Simulation summary

r²SCAN+U gives O9V3Zr (space group Cc) a K_0 of 35 GPa.

r²SCAN+rVV10 predicts that bcc Ba (spin-restricted) has a volume of 63 Å³ per atom. Measurements on Ba (Im-3m) find a volume of 62.50 Å³/atom (5 K, diffraction).

DFT (r2SCAN) gives IrSn2 (space group Fm-3m) a volume of 22 Å³ per atom. When it is measured, the volume is 21.22 Å³/atom (diffraction).

DFT (r2SCAN) predicts that the Ir3Ti4W(213) surface (space group I4/mmm) has a surface formation energy of 2.7 J m-2.

DFT (r2SCAN) predicts that Sr2ZnTeO6 (space group C2/m) has a ΔE_f of -2.2 eV/atom.

r²SCANh gives CdMg15N24Ta8 (space group P1) a net spin moment of 0.0 μ_B/atom.

DFT (r2SCAN) predicts that the EuInN(111) surface (space group P4/nmm) has an E_vac − E_F of 3.5 eV.

DFT (r2SCAN) gives the Hf2NbOTi(001) surface (space group P4/mmm) a surface formation energy of 1.8 J m-2.

DFT (r2SCAN) gives Ba3Hg8Sn3 (space group C2/m) a net spin moment of 0.0 μ_B/atom.

hybrid DFT (HSE06) predicts that Mg2GeSiN4 (space group Pc) has a calculated bandgap of 4.9 eV.

r²SCAN+U predicts that MnNb18O36Ti5 (space group P3) has a volume of 13 Å³ per atom.

DFT (r2SCAN) predicts that Ba2Ca4Co6I3 (space group P-6m2) has a ρ_calc of 4.98 g/cm³, an energy relative to the most stable decomposition products of 156 meV atom⁻¹, a cohesive energy of 3.44 eV/atom and a total density of states (TDOS) at E_F of 0.36 per eV per atom.

r²SCAN+rVV10 gives the (102) surface of BaLa2ZnO5 (space group I4/mcm) an ionization energy of 4.1 eV.

DFT (r2SCAN) predicts that Ag8Al8Cd15O32W (space group I-4) has a ΔE_f of -1.6 eV/atom.

DFT (r2SCAN) predicts that In5KS7 (space group P21/m) has a ρ_calc of 4.53 g/cm³, an energy relative to the most stable decomposition products of -15 meV atom⁻¹ and a cohesive energy of 3.47 eV/atom.

the study of adsorption in HSE06+D4 (starting from r²SCAN's structures) gives the O6Sn3W(001) surface (space group C2/c) a HSE06+D4 adsorption energy of hydrogen of 0.70 eV.

the study of adsorption in BEEF-vdW (on RPBE's structures) predicts that the Be2GaTi2(001) surface (space group P4/mbm) (slab: large) has a BEEF-vdW ensemble spread of the H* binding energy of 0.08 eV, a BEEF-vdW ensemble standard deviation of the CO adsorption energy of 0.30 eV and a BEEF-vdW error estimate for the adsorption energy of H relative to that of CO of 0.27 eV.

r²SCAN+rVV10 predicts that orthorhombic Cu2Se4SiZn has a modulus of elasticity in shear of 31 GPa and an elastic modulus (E) of 82 GPa.

DFT (r2SCAN) predicts that N4TiZr3 (space group Pm-3m) has a volume of 12 Å³ per atom.

DFT (r2SCAN) gives NpO3Rb (space group Pm-3m) (remark: the magnetic order is undecided) a net spin moment of 0.4 μ_B/atom.

DFT (r2SCAN) predicts that the (110) surface of LuVO4 (space group C2/m) has a semi-local DFT electron affinity (EA) of 3.33 eV and a semilocal IP of 6.91 eV.

r²SCAN+U predicts that a neutral vacant vanadium site in O5SbV (space group C2/c) (in the vanadium-rich limit) has an energy of formation of 11.7 eV.

DFT (r2SCAN) predicts that CdS3Zn2 (space group Cmc21) has a ΔE_f of -0.9 eV/atom.

DFT (r2SCAN) predicts that a neutral vacant O site in AuLaO3 (space group Pbcm) (in the oxygen-rich limit) has an energy of formation of 2.2 eV.